r2SCAN shifted to the HSE06 gap gives BaSrInNbO6 (F-43m) a RI (long-wavelength limit) of 2.04, an ε_inf of 4.15, a real refractive index (589 nm) of 2.08, a reciprocal dispersive power of 33, a direct absorption onset at α = 1 μm⁻¹ of 5.30 eV and a calculated blueshift of the absorption onset from the bandgap of 0.12 eV.

r2SCAN+rVV10 gives Cs5Cu3I2Cl6 (Cmcm) a cell volume per atom of 32.5 Å³ per atom. Experiment gives Cs5Cu3I2Cl6 (Cmcm) a volume of 33.86 Å³/atom (300 K, diffraction).

DFT (r2SCAN) predicts that the 119Sn Mössbauer spectrum of Ti3Sn7O20 (Cmmm) has a mean IS (vs. CaSnO3 or SnO2) of 0.06 mm/s.

r2SCAN+rVV10 predicts that C18H30N4S2 (P-1) has a splitting of the top two valence bands of 0.14 eV.